Simulation summary

crystal; symmetry; case; experiment; theory; remark; result
rhombohedral ordered W0.5Mo0.5N; #146; (11-20) biaxial strain, ε = +1.2%; -; MACE-MPA-0 (machine-learned potential); -; "E_strain 7.346 meV/atom; avg. in-plane stress (+ = tension) 9.690 GPa"
NbWS4; -; 2D form, +2% in-plane uniaxial strain perpendicular to the shortest lattice vector, other dimensions fixed; -; PBE; -; near-Fermi-level density of states (DOS, window half-width ≈ 0.2 eV) 0.439 states/eV per atom
orthorhombic B2AlSb3; #44; -; -; PBE; doubtful: the gap is so narrow that the bands may be inverted; hole effective mass (harmonic mean over directions) 0.184 m_e
cubic In4Si3O12; #220; -; -; PBEsol; -; theoretical E_g (direct) 1.367 eV
MoWO5; Amm2; -; -; PBE; -; enthalpy of formation -2.01 eV per atom
zinc-blende boron monophosphide; -; -; band gap = 2.1 eV (zincblende, 300 K); HSE06; -; theoretical electronic band gap 2.01 eV
hexagonal AgCu2Co; #187; -; -; PBEsol; -; volume 12.6 Å³ per atom
trigonal CO2 (carbon dioxide); #154; -; CO2 (Pa-3): volume = 14.82 Å³/atom (150 K, diffraction); LDA; -; volume 7.0 Å³ per atom
corundum divanadium trioxide; -; uniaxial strain ε = -1.2% along [0001]; -; r2SCAN+rVV10; -; net magnetization 0.80 μB per atom
rock-salt titanium(III) nitride; -; uniaxial strain ε = +1.5% along [111]; -; r2SCAN; without LO-TO splitting; highest optical phonon frequency at Γ 516 cm^-1
trigonal KTlI2; #164; -; -; LDA; -; "hole effective mass (harmonic mean over directions) 0.823 m_e; polycrystalline shear modulus in the Voigt-Reuss-Hill approximation 6.53 GPa; Hill Young's modulus E_H 17.56 GPa; elastic constant C11 22.30 GPa; elastic constant C12 16.07 GPa"
tetragonal Ga6Sb5Bi; #115; -; -; PET-OMAD-S (machine-learned potential); -; min. optical phonon freq. at Γ (imag. as negative) 32.56 cm^-1
α-B; R-3m; -2.4% biaxial strain in the (10-10) plane, other dimensions held; B (amorphous): smallest direct gap = 2.08 eV (298 K, onset of direct absorption, tentative assignment, 0.37 um film, optical absorption); r2SCAN; -; theoretical E_g (direct) 1.793 eV
tetragonal LuSc2AlN4; #139; under 6 GPa; -; PBE; -; theoretical E_g (direct) 0.234 eV
Zr2Se3S3; -; sheet, -2% biaxial strain in its plane; -; LDA; doubtful; electron work function 5.08 eV
orthorhombic GePb3C3Sn; #25; -; -; r2SCAN; -; near-Fermi-level density of states (DOS, window half-width ≈ 0.2 eV) 0.155 states/eV per atom
NaTl-type NaIn; -; -; volume = 24.63 Å³/atom (diffraction); SevenNet-l3i5 (machine-learned potential); -; volume 26.3 Å³ per atom
tetragonal Mn6PbGaC2; #123; -; -; PBE; -; enthalpy of formation 0.01 eV per atom
monoclinic PtNi3Ge4; #6; -; -; PBE; doubtful: it includes the strain energy of another functional's geometry; enthalpy of formation -0.33 eV per atom
rutile tin(IV) oxide; #136; (001) biaxial strain, ε = -3%; -; PBE; -; strain along the (001) plane normal 2.288 %
CoZnO2; Cm; -2.25% biaxial strain in the (001) plane; -; PBEsol; -; volume 11.2 Å³ per atom
Be7EuAu3; R-3c; -; -; PBE+U; -; maximum site-projected spin moment 6.700 Bohr magnetons
trigonal AuCu2; #164; uniaxial strain ε = -2% along [0001]; -; EAM (force field); -; min. optical phonon freq. at Γ (imag. as negative) 85.69 cm^-1
TiF3 (titanous fluoride); -; 2D form, -1% in-plane biaxial strain; -; WC; -; net magnetization 0.25 μB per atom
cubic Ge5C3; #215; -; -; BLYP; -; K_0 99 GPa
rhombohedral LaFeO3 (lanthanum iron oxide); #167; in the ferromagnetic phase; LaFeO3 (orthorhombic perovskite, Pnma): saturation moment per atom = 0.0088 μB (single crystal, in a saturating field, weak ferromagnetic moment of canted antiferromagnet); PBE; -; net magnetization 0.61 μB per atom
orthorhombic Ta2Si2CGe3; #35; under 12 GPa; -; LDA; -; "lattice constant a 8.622 Å; unit-cell parameter b 15.58 Å; unit cell dimension c 3.378 Å; density 9.487 g/cm^3; mean nearest-neighbour (NN) spacing 2.267 Å; minimum distance from Ge to its nearest neighbors 2.434 Å"
trigonal MgZn2S3; #156; -; -; LDA; -; theoretical electronic band gap 2.29 eV
tetragonal InAuO; #123; -; -; RPBE; -; "near-Fermi-level density of states (DOS, window half-width ≈ 0.2 eV) 0.307 states/eV per atom; average v_F 5.416 10⁵ m/s"
tetragonal ordered CdSe0.5Te0.5; #115; -; -; PBEsol+D3; -; theoretical E_g (direct) 0.341 eV
SrCa2F6; P-3m1; -; -; PET-MAD-S 1.6 (machine-learned potential); without LO-TO splitting; highest optical phonon frequency at Γ 386 cm^-1
monoclinic RuPdPt2Ge4; #6; -; -; SevenNet-0 (machine-learned potential); without LO-TO splitting; highest optical phonon frequency at Γ 205 cm^-1